DFT results

Within PBE, LiPd2Cu [Fm-3m] (remark: doubtful: differences from other cells or methods may come from unequal k-meshes, smearings or other settings) is found to have a lowest ω_opt(Γ) (< 0 if imaginary) of 138.2 cm⁻¹. Within PBEsol, hunchunite (Au2Pb) (+1.2% biaxial strain in the (110) plane) is found to have an E(ε) − E(0) of 2.428 meV per atom and an average of the two in-plane principal stresses (tension taken as positive) of 1.561 GPa. A nanosheet of WS2 (-1% biaxial strain in its plane) was studied in GFN1-xTB (tight binding) (remark: without LO-TO splitting), where its maximum zone-center phonon frequency (no LO-TO splitting) equals 456 cm⁻¹. In experiments on Li5SbO5 (C2/m), a = 9.724, b = 3.984, c = 5.792 Å (powder neutron diffraction, on the paper's own axes). Within PBE, Li5SbO5 [C2/m] is found to have a lattice parameter a of 9.790 Å, a unit-cell parameter b of 4.060 Å, a c of 5.858 Å, a crystal density of 3.567 g/cm^3, an average nearest-neighbor distance of 1.984 Å and a cell angle beta (conventional cell) of 109.0 °. Within PBEsol, Ba2ZrTiO6 [Amm2] (+1.5% biaxial strain in the (001) plane) is found to have a calculated direct gap Eg,dir of 3.047 eV. Sr2HfTiO6 [I4/m] was studied in PBE, where its E_f equals -3.27 eV per atom. Within MACE-MPA-0 (machine-learned potential), monoclinic wolframite ScNbO4 is found to have a volume per atom of 12.1 Å³ per atom. Within r2SCAN, a nanosheet of ordered InTe0.5Se0.5 (-1% uniaxial strain in its plane, at right angles to a shortest lattice vector) (remark: doubtful) is found to have an E_vac − E_CBM of 4.04 eV. MoSeTe [P-6m2] was studied in LDA (remark: doubtful: it includes the strain energy of another functional's geometry), where its E_f equals -0.45 eV per atom. Within r2SCAN+D3(BJ)-ATM, ZrNbCN [P4/mmm] (P4/mmm order with 33% unlike pairs) is found to have an electronic DOS in a window of about ±0.4 eV centered on the Fermi energy of 0.362 states/eV per atom and an energy difference ΔE with respect to the P4mm arrangement having 17% dissimilar-atom pairs of -12.79 meV per atom. Within PBEsol, Ag5As [R32] (+1.6% biaxial strain in the (0001) plane, other dimensions held) is found to have an electronic DOS g(EF) of 0.223 states/eV per atom, an E(ε) − E(0) of 5.908 meV per atom and an average of the two in-plane principal stresses (tension taken as positive) of 3.397 GPa. Pt2Ni2Ga3Al3 [Pm] (-1.5% biaxial strain in the (001) plane) was studied in PBE, where its lattice parameter a equals 5.024 Å, its unit-cell parameter b equals 4.102 Å, its c equals 7.319 Å, its crystal density equals 8.780 g/cm^3, its average nearest-neighbor distance equals 2.459 Å and its shortest Ni–neighbor distance in the first coordination shell equals 2.423 Å. Within MACE-MPA-0 (machine-learned potential), KCuHgI4 [P222] (remark: without LO-TO splitting) is found to have a maximum zone-center phonon frequency (no LO-TO splitting) of 123 cm⁻¹. Within HSE06, ordered Si0.125Ge0.875 [Amm2] is found to have a calculated direct gap Eg,dir of 0.555 eV. Ti2NbN3 [I4/mmm] (+0.75% biaxial strain in the (001) plane) was studied in r2SCAN, where its volume per atom equals 10.1 Å³ per atom. Within PET-OMAD-S (machine-learned potential), Hf2ZrNbO8 [P-4m2] (+1% biaxial strain in the (110) plane) is found to have an E(ε) − E(0) of 2.733 meV per atom and an average of the two in-plane principal stresses (tension taken as positive) of 3.951 GPa.